Task: estimate the r²SCAN result for CrHfNaTe$_4$ (No. 8) (AFM, alternating (001) planes).
Answer: largest atomic spin magnetic moment 3.311 Bohr magnetons and energy relative to the FM-initialized state -9.87 meV per Cr atom

Q: What does HSE06 give for Mn5Ir4 (I4/mmm) (at 3 GPa) (remark: not the ground state; doubtful: the cell isn't fully relaxed)?
A: The total magnetic moment per atom is 2.17 Bohr magnetons per atom.

Q: What does r²SCAN give for Mg3Zn3Se5Te (P3m1)?
A: The mean atomic volume is 25.4 Å³ per atom.

Task: estimate the HSE06 result for AsCaPRb$_2$Sr (No. 6).
Answer: effective mass of electrons 0.25 m_0

Q: What does r²SCAN give for Ag$_4$AlMg$_5$ (No. 123)?
A: The formation energy from the elements is -0.15 eV per atom.

Q: What does WC give for Au$_4$Ca$_5$Tl (No. 123)?
A: The density of states within about 0.2 eV of the Fermi energy is 0.654 states/eV per atom.

Q: What does r2SCAN-L give for Nb2PtPd3 (Pmm2) (remark: doubtful: it includes the strain energy of another functional's geometry)?
A: The formation energy from the elements is -0.48 eV per atom.

Q: What does r²SCAN give for HfTa2SiC3 (R3m)?
A: The crystallographic density D$_x$ is 11.85 g/cm3, the average nearest-neighbor distance is 2.128 angstrom, the cell length a is 3.102 angstrom, the cell parameter along the c axis is 30.50 angstrom and the Si-site bond length averaged over the 3 nearest neighbours is 1.946 angstrom.

Task: estimate the r2SCAN+rVV10 result for Al$_5$Cu$_4$Rh (No. 12) (+4.5% equibiaxial strain in (010)).
Answer: density of states within about 0.2 eV of the Fermi energy 0.277 states/eV per atom, ΔE vs. the undeformed cell 42.28 meV/atom and avg. in-plane stress (+ = tension) 9.556 GPa

Task: estimate the r²SCAN result for C$_4$TaW$_2$Zr (No. 12) (at 1.5 GPa).
Answer: density of states within about 0.2 eV of the Fermi energy 0.214 states/eV per atom

Task: estimate the MACE-MPA-0 (machine-learned potential) result for FeSb2O6 (P-31m) (P-31m order with 33% unlike pairs).
Answer: mean atomic volume 12.7 Å³ per atom

Task: estimate the HSE06 result for Cl$_2$CrF$_2$K (No. 123) (remark: not the ground state).
Answer: calculated energy band gap 3.50 eV

Task: estimate the r²SCAN result for Cd3Hg2Se2Te3 (Cm) (-0.8% biaxial strain in the (001) plane).
Answer: mean atomic volume 32.5 Å³ per atom

Q: What does GGA-PBEsol give for Au$_2$BCoMg (No. 123) (in the MgCoCu$_2$B lattice)?
A: The total magnetic moment per atom is 0.11 Bohr magnetons per atom.

Q: What does BEEF-vdW give for Ge$_2$NbTaZr$_2$ (No. 71) (remark: doubtful: the average over energy may be far from the value at the Fermi level itself, and can even change the other way)?
A: The density of states within about 0.2 eV of the Fermi energy is 0.488 states/eV per atom.

Q: What does TM give for O$_2$W (No. 160)?
A: The calculated smallest valence-to-conduction band gap at the same k-point is 1.569 eV.

Q: What does GGA-PBEsol give for Al$_3$Co (No. 194) (+2.25% [0001] uniaxial strain)?
A: The density of states within about 0.2 eV of the Fermi energy is 0.222 states/eV per atom, the ΔE vs. the undeformed cell is 5.906 meV/atom and the uniaxial normal stress (compression negative) is 5.925 GPa.

Q: What does GGA-PBEsol give for CdBi2O6 (P-31m)?
A: The density of states within about 0.2 eV of the Fermi energy is 0.328 states/eV per atom, the Hill-averaged shear modulus G$_H$ is 36.21 GPa, the VRH Young's modulus is 97.17 GPa, the elastic stiffness c11 is 200.1 GPa, the elastic stiffness c12 is 117.7 GPa and the elastic stiffness c13 is 67.90 GPa.

Task: estimate the HSE06 result for Se$_2$TeZn$_3$ (No. 156).
Answer: mean atomic volume 25.0 Å³ per atom

Q: What does MACE-MPA-0+D3(BJ) (machine-learned potential) give for As$_3$SbSe$_2$Te$_4$ (No. 6)?
A: The mean atomic volume is 27.1 Å³ per atom.

Q: What does rev-vdW-DF2 give for GaGeS3 (P-31m)?
A: The mean atomic volume is 20.8 Å³ per atom.

Task: estimate the GGA-PBEsol result for Fe$_4$MnPt$_3$ (No. 6) (+2% equibiaxial strain in (001)).
Answer: cell length a 2.706 angstrom, cell length b 8.641 angstrom, cell parameter along the c axis 4.436 angstrom, crystallographic density D$_x$ 13.82 g/cm3, average nearest-neighbor distance 2.520 angstrom and min. Mn–1NN distance 2.487 angstrom

Task: estimate the PET-OMat-S (machine-learned potential) result for Co$_2$GaHf$_2$InIr$_2$ (No. 82).
Answer: formation energy from the elements -0.50 eV per atom

Task: estimate the GGA-PBEsol result for GeSc$_4$Se$_3$ (No. 13).
Answer: calculated energy band gap 0.00 eV

Task: estimate the LDA result for H$_4$Si (No. 217).
Answer: energy at which optical absorption first reaches 10 per micrometre 5.724 eV, R at 589 nm 10.23 %, refractive index n (λ = 589 nm) 1.940, optical extinction coefficient at a wavelength of 589 nm 0.000, refractive index n (λ = 193 nm) 2.409 and optical extinction coefficient at a wavelength of 193 nm 1.987

Task: estimate the GGA-PBEsol result for Al$_5$AuMoTa (No. 25).
Answer: formation energy from the elements -0.32 eV per atom

Q: What does r²SCAN give for NbW$_8$Zr$_2$ (No. 12) (at 6 GPa)?
A: The cell length a is 16.43 angstrom, the cell length b is 3.191 angstrom, the cell parameter along the c axis is 7.217 angstrom, the crystallographic density D$_x$ is 15.90 g/cm3, the average nearest-neighbor distance is 2.729 angstrom and the Zr-site bond length averaged over the 14 nearest neighbours is 3.004 angstrom.

Q: What does GGA-PBEsol give for C$_6$Si$_5$Zr (No. 115)?
A: The effective mass of electrons is 0.84 m_0.

Q: What does revTPSS give for Li$_2$O$_4$U (No. 139)?
A: The formation energy from the elements is -2.49 eV per atom.
Experiment gives Li2O4U (α, Pnma) a formation enthalpy of -463.31 kcal/mol, or -2.8702 eV/atom (298 K, solution-reaction calorimetry).

Task: estimate the rev-vdW-DF2 result for SiI3 (R-3) (remark: doubtful: two programs disagree under rev-vdW-DF2).
Answer: mean atomic volume 40.6 Å³ per atom
In experiments on it, the volume is 40.90 Å³/atom (173 K, diffraction).

Task: estimate the GGA-PBEsol result for Pd$_8$Ta (No. 139) (remark: without LO-TO splitting).
Answer: top zone-centre optical mode 219 cm-1

Q: What does GGA-PBEsol give for Ag$_3$F$_7$Ge (No. 160) (uniaxial ε_[11$\bar{2}$0] = +3%, ε$_⊥$ = 0)?
A: The ΔE vs. the undeformed cell is 2.997 meV/atom and the uniaxial normal stress (compression negative) is 2.432 GPa.